orthorhombic Al4 Co1 Cu1 Ti4 (Amm2, #38) / HSE06 / theoretical Eg: 0.00 eV
orthorhombic Ge1 Si7 Sn2 (Imm2, #44) / r2SCAN / atomic volume: 22.9 Å³ per atom
rhombohedral Bi1 Na1 S2 (R3̄m, #166), lattice fixed to that of CuBiS₂ / r2SCAN / theoretical Eg: 0.95 eV; vs lab value: Bi1 Na1 S2 (alloy, Fm-3m): band gap = 1.4 eV (nanostructure, optical absorption)
tetragonal Mg3 Pd2 Pt1 (P4/mmm, #123) / HISS / near-Fermi-level density of states (DOS, window half-width ≈ 0.4 eV): 0.208 states/eV per atom
monoclinic Li2 O3 Pt1 (C2/m, #12), uniaxially strained by +2.25% along [100], zero transverse strain / r2SCAN / static relative permittivity: 22.6
orthorhombic Ga1 In3 P4 (Amm2, #38) / r2SCAN / max. Γ phonon freq. (computed cell): 360.7 1/cm / ΔH_mix relative to GaP (P42/mnm) and InP (P42/mnm): 22.10 meV atom⁻¹
AgAlS2 (Pna21), at 4 GPa / r²SCAN+D4 / atomic volume: 20.0 Å³ per atom; vs lab value: AgAlS2 (P3m1) at ambient pressure: volume = 18.14 Å³/atom (diffraction)
hexagonal Al2 Zr1 (P6/mmm, #191) / r2SCAN / atomic volume: 17.9 Å³ per atom
rhombohedral F6 Os1 Rb1 (R3̄, #148) / evGW0@r²SCAN / theoretical Eg: 6.55 eV
trigonal Ge1 Mo2 (P3̄m1, #164) / PBEsol / E_f: 0.09 eV per atom
orthorhombic Nb1 Ru2 Ta2 W1 (Cmmm, #65), uniaxially strained by +3% along [001], zero transverse strain / r²SCAN-L / near-Fermi-level density of states (DOS, window half-width ≈ 0.2 eV): 0.691 states/eV per atom
LiCd2InTe4 (I-42m) / N12 / electron effective mass: 0.12 m_0
orthorhombic As4 Ga3 In1 (Pmm2, #25), +1% (010) biaxial strain / PBEsol / lowest Γ-point phonon frequency excluding acoustic modes (imaginary reported as negative): 54.41 1/cm
orthorhombic Mg2 O4 Pd1 (Cmmm, #65) / PBEsol (remark: without LO-TO splitting) / highest phonon wavenumber at q = 0 (without LO–TO splitting): 596 1/cm
monoclinic Al1 B3 N4 (Cm, #8) / PBEsol / atomic volume: 7.3 Å³ per atom
tetragonal Cu4 Mn1 Se4 (I4̄2m, #121), under 8 GPa / HSE06 / atomic volume: 18.0 Å³ per atom
tetragonal Ga1 O1 S2 Sb1 (P4/nmm, #129) / rVV10 / atomic volume: 19.6 Å³ per atom
tetragonal Ga1 I5 K4 (I4, #79) / PET-MAD-S 1.6 (machine-learned potential) / atomic volume: 43.2 Å³ per atom
Au2SnSTe2 (P3m1) / PBEsol / atomic volume: 23.0 Å³ per atom
tetragonal Rh1 Ta4 Zr1 (P4/mmm, #123) / PET-OMat-S (machine-learned potential) / atomic volume: 18.2 Å³ per atom
hexagonal Rh3 Sr1 Zn2 (P6/mmm, #191) / PBEsol (remark: without LO-TO splitting) / highest phonon wavenumber at q = 0 (without LO–TO splitting): 282 1/cm
trigonal Cu1 Lu1 S1 Se1 (P3m1, #156) / r2SCAN / atomic volume: 21.0 Å³ per atom
rhombohedral Ge2 La2 Se1 (R3̄m, #166), +2.25% shear, axes [0001] and [112̄0] / HSE06 / theoretical Eg: 0.00 eV
ScZn2 (P-62m) / r2SCAN / E_f: -0.40 eV per atom
TiSi4TaC6 (P3m1), -1.2% biaxial strain in the (10-10) plane / N12 (remark: doubtful: the average over energy may be far from the value at the Fermi level itself, and can even change the other way) / near-Fermi-level density of states (DOS, window half-width ≈ 0.4 eV): 0.172 states/eV per atom
Ag4CuAl5 (P-6m2) / r2SCAN / phonon contribution to the basal-plane electrical resistivity at 300 K: 9.443 micro-ohm cm / c-axis resistivity due to electron-phonon scattering at 300 K: 9.049 micro-ohm cm / e-ph coupling constant: 0.315 / electronic mean free path at T = 300 K: 17.40 nm
tetragonal Au1 Cu1 Y2 (P4/mmm, #123) / PBEsol / Debye characteristic temperature from elastic data: 246.4 K
triclinic Au1 In1 Te2 (P1, #1), +1.6% (001) biaxial strain, out-of-plane dimension fixed / MS0 / mean in-plane stress σ∥ (positive = tensile): 0.817 GPa
Cs2K2H3Br (Pmmm) / r2SCAN (remark: doubtful: the cell and its end members may not have kept one structure) / ΔH_mix relative to Cs₄H₃Br (Pmmm) and K₄H₃Br (Pmmm): 39.95 meV atom⁻¹
tetragonal Cu6 Mo1 Nb1 (P4/mmm, #123) / PBEsol (remark: without LO-TO splitting) / highest phonon wavenumber at q = 0 (without LO–TO splitting): 260 1/cm
Cu2Sb-type MnAlGe (P4/nmm), +2% biaxial strain in the (110) plane / r2SCAN / strain perpendicular to the (110) plane: -0.625 %
rhombohedral Pb2 S2 Se3 Zn3 (R3m, #160), lattice fixed to that of Hg₂Zn₃S₂Se₃ / HSE06 / theoretical direct band gap: 1.798 eV